First-principles data

Ga4ZnMgO8 (space group F-43m), on the lattice of MgZnAl4O8 by DFT (PBEsol) -> theoretical smallest direct gap 3.422 eV; vs measured: unstrained Ga4ZnMgO8 (alloy, Fd-3m): band gap = 4.75 eV (optical absorption)
KNaSbNbO6 (space group F-43m), +3% biaxial strain in the (110) plane by DFT (PBE) -> energy relative to the unstrained cell 21.77 meV/atom, mean in-plane stress, positive in tension 8.865 GPa
Mo2W2ScHf (space group Imm2) by MS2 -> density of states within about 0.2 eV of the Fermi level 0.711 states/eV per atom
AgCuK4P2 (space group C2/m), +0.5% biaxial strain in the (100) plane by DFT (r2SCAN) -> theoretical smallest direct gap 1.473 eV